Within r²SCAN+rVV10, Pu2Al3Ge3 (Pmmm) is found to have a maximum magnetic moment on an individual atom of 4.92 Bohr magnetons, a μ0M of 0.00 T, a magnitude of the spin polarisation of the Fermi-level density of states of 0.00 % and a lowest energy among non-FM spin configurations, referenced to FM of -298 meV per magnetic atom. Within HSE06, NbTi7Pb8O24 (Pm-3m) is found to have a maximum magnetic moment on an individual atom of 0.06 Bohr magnetons and a μ0M of 0.01 T. 6H-Ir2Ba3LiO9 was studied in PBEsol, where its maximum magnetic moment on an individual atom equals 0.43 Bohr magnetons, its μ0M equals 0.00 T, its magnitude of the spin polarisation of the Fermi-level density of states equals 0.00 % and its lowest energy among non-FM spin configurations, referenced to FM equals -18 meV per magnetic atom. Pd3SrP16F48 (F-43m) was studied in r²SCAN+rVV10 (remark: the magnetic order is undecided), where its maximum magnetic moment on an individual atom equals 0.24 Bohr magnetons and its μ0M equals 0.02 T. Within r2SCAN, Ru8Al7MnO32 (P-1) (remark: the magnetic order is undecided) is found to have a maximum magnetic moment on an individual atom of 2.48 Bohr magnetons, a μ0M of 0.00 T and a lowest energy among non-FM spin configurations, referenced to FM of -143 meV per magnetic atom. Within r2SCAN, AlCo3Mn2 (P-3m1) (remark: the magnetic order is undecided) is found to have a maximum magnetic moment on an individual atom of 2.91 Bohr magnetons, a μ0M of 1.37 T, a magnitude of the spin polarisation of the Fermi-level density of states of 86 % and a lowest energy among non-FM spin configurations, referenced to FM of 1 meV per magnetic atom. Within r2SCAN, IrLa2O6 (P2_1/c) is found to have a maximum magnetic moment on an individual atom of 1.11 Bohr magnetons, a μ0M of 0.00 T and a lowest energy among non-FM spin configurations, referenced to FM of -21 meV per magnetic atom. Co3Mn5 (Im-3m) was studied in r2SCAN, where its maximum magnetic moment on an individual atom equals 3.31 Bohr magnetons, its μ0M equals 1.67 T, its magnitude of the spin polarisation of the Fermi-level density of states equals 46 % and its lowest energy among non-FM spin configurations, referenced to FM equals -183 meV per magnetic atom. InTa2Ti2 (R-3m) was studied in r2SCAN, where its maximum magnetic moment on an individual atom equals 0.64 Bohr magnetons, its μ0M equals 0.00 T, its magnitude of the spin polarisation of the Fermi-level density of states equals 0.00 % and its lowest energy among non-FM spin configurations, referenced to FM equals -10 meV per magnetic atom. Within r2SCAN, SnHfY (I4/mmm) is found to have a maximum magnetic moment on an individual atom of 0.59 Bohr magnetons, a μ0M of 0.22 T, a magnitude of the spin polarisation of the Fermi-level density of states of 2 % and a lowest energy among non-FM spin configurations, referenced to FM of 10 meV per magnetic atom. Within r2SCAN, Zn2MnTa2O8 (C2/c) is found to have a maximum magnetic moment on an individual atom of 4.17 Bohr magnetons, a μ0M of 0.00 T and a lowest energy among non-FM spin configurations, referenced to FM of -9 meV per magnetic atom. Ag16Cd7Ge8MoTe8Se24 (Cm) was studied in r²SCAN+rVV10 (remark: the magnetic order is undecided), where its maximum magnetic moment on an individual atom equals 2.35 Bohr magnetons, its μ0M equals 0.00 T, its magnitude of the spin polarisation of the Fermi-level density of states equals 0.00 % and its lowest energy among non-FM spin configurations, referenced to FM equals -4 meV per magnetic atom. Within r2SCAN, HfCrCuSe4 (Imma) is found to have a maximum magnetic moment on an individual atom of 2.95 Bohr magnetons, a μ0M of 0.00 T and a lowest energy among non-FM spin configurations, referenced to FM of -10 meV per magnetic atom. VCeN2 (Pmmn) was studied in r2SCAN (remark: the magnetic order is undecided), where its maximum magnetic moment on an individual atom equals 0.30 Bohr magnetons, its μ0M equals 0.00 T, its magnitude of the spin polarisation of the Fermi-level density of states equals 0.00 % and its lowest energy among non-FM spin configurations, referenced to FM equals -1 meV per magnetic atom. Within HSE06, MoSc3O6 (R-3) is found to have a maximum magnetic moment on an individual atom of 1.68 Bohr magnetons, a μ0M of 0.00 T and a lowest energy among non-FM spin configurations, referenced to FM of -4 meV per magnetic atom. Within r²SCAN+D4, NbZrTe4 (C2/m) (remark: the magnetic order is undecided) is found to have a maximum magnetic moment on an individual atom of 0.14 Bohr magnetons, a μ0M of 0.01 T, a magnitude of the spin polarisation of the Fermi-level density of states of 14 % and a lowest energy among non-FM spin configurations, referenced to FM of 0.0 meV per magnetic atom. InNi6Y12 (Im-3) was studied in r²SCAN+rVV10 (remark: the magnetic order is undecided), where its maximum magnetic moment on an individual atom equals 0.08 Bohr magnetons, its μ0M equals 0.05 T and its magnitude of the spin polarisation of the Fermi-level density of states equals 6 %. In9Co4Sc11 (Cmmm) was studied in r²SCAN+rVV10, where its maximum magnetic moment on an individual atom equals 1.06 Bohr magnetons, its μ0M equals 0.00 T, its magnitude of the spin polarisation of the Fermi-level density of states equals 0.00 % and its lowest energy among non-FM spin configurations, referenced to FM equals -7 meV per magnetic atom. Al2NiMn (P4/mmm) was studied in r2SCAN, where its maximum magnetic moment on an individual atom equals 3.00 Bohr magnetons, its μ0M equals 0.65 T, its magnitude of the spin polarisation of the Fermi-level density of states equals 7 % and its lowest energy among non-FM spin configurations, referenced to FM equals 12 meV per magnetic atom. Measurements on Ni0.5Mn0.5Al (alloy, Pm-3m) find a saturation moment per atom of 0.385 μB (4 K, vibrating sample magnetometry). Within r2SCAN, NiSiO3 (C2/c) is found to have a maximum magnetic moment on an individual atom of 1.68 Bohr magnetons, a μ0M of 0.00 T and a lowest energy among non-FM spin configurations, referenced to FM of -2 meV per magnetic atom. Within HSEsol, CrIn7Cu8Se8S8 (C2) is found to have a maximum magnetic moment on an individual atom of 2.93 Bohr magnetons and a μ0M of 0.05 T. Within r2SCAN, MnCo5Al6 (P4/mmm) is found to have a maximum magnetic moment on an individual atom of 2.74 Bohr magnetons, a μ0M of 0.16 T, a magnitude of the spin polarisation of the Fermi-level density of states of 5 % and a lowest energy among non-FM spin configurations, referenced to FM of 5 meV per magnetic atom. β-VTeO4 was studied in HSE06 (remark: the magnetic order is undecided), where its maximum magnetic moment on an individual atom equals 0.69 Bohr magnetons, its μ0M equals 0.14 T and its lowest energy among non-FM spin configurations, referenced to FM equals 0.0 meV per magnetic atom. Within r2SCAN, La2Ni3Ge (P-6m2) (remark: the magnetic order is undecided) is found to have a maximum magnetic moment on an individual atom of 0.35 Bohr magnetons, a μ0M of 0.05 T, a magnitude of the spin polarisation of the Fermi-level density of states of 6 % and a lowest energy among non-FM spin configurations, referenced to FM of 0.0 meV per magnetic atom. Mn5Si (C2/m) was studied in r2SCAN, where its maximum magnetic moment on an individual atom equals 3.54 Bohr magnetons, its μ0M equals 0.00 T and its magnitude of the spin polarisation of the Fermi-level density of states equals 0.00 %. Li4Co3MnP4O16 (Pm) was studied in r²SCAN+U, where its maximum magnetic moment on an individual atom equals 4.22 Bohr magnetons, its μ0M equals 0.08 T and its lowest energy among non-FM spin configurations, referenced to FM equals -11 meV per magnetic atom. Within r²SCAN+rVV10, V3NbSe8 (P-6m2) (remark: the magnetic order is undecided) is found to have a maximum magnetic moment on an individual atom of 1.08 Bohr magnetons, a μ0M of 0.09 T, a magnitude of the spin polarisation of the Fermi-level density of states of 27 % and a lowest energy among non-FM spin configurations, referenced to FM of -1 meV per magnetic atom. Li5Fe7O12 (C2) was studied in HSE06, where its maximum magnetic moment on an individual atom equals 4.00 Bohr magnetons, its μ0M equals 0.70 T and its lowest energy among non-FM spin configurations, referenced to FM equals -40 meV per magnetic atom. Within r2SCAN, Ni9Mn2Nb (P4/mmm) (remark: the magnetic order is undecided) is found to have a maximum magnetic moment on an individual atom of 3.67 Bohr magnetons, a μ0M of 0.95 T, a magnitude of the spin polarisation of the Fermi-level density of states of 18 % and a lowest energy among non-FM spin configurations, referenced to FM of 0.0 meV per magnetic atom. CuGa8B7F32 (P1) was studied in r2SCAN (remark: the magnetic order is undecided), where its maximum magnetic moment on an individual atom equals 0.61 Bohr magnetons, its μ0M equals 0.03 T and its lowest energy among non-FM spin configurations, referenced to FM equals -1 meV per magnetic atom. Within r²SCAN+U, kamiokite (Mo3Fe2O8) is found to have a maximum magnetic moment on an individual atom of 3.45 Bohr magnetons, a μ0M of 0.00 T and a lowest energy among non-FM spin configurations, referenced to FM of -8 meV per magnetic atom. Measurements on it find an ordered moment of 4.6 μB (for Fe, 4.2 K, neutron powder diffraction). Ni11Zn2O13 (Immm) was studied in r²SCAN+U, where its maximum magnetic moment on an individual atom equals 1.67 Bohr magnetons, its μ0M equals 0.00 T and its lowest energy among non-FM spin configurations, referenced to FM equals -95 meV per magnetic atom.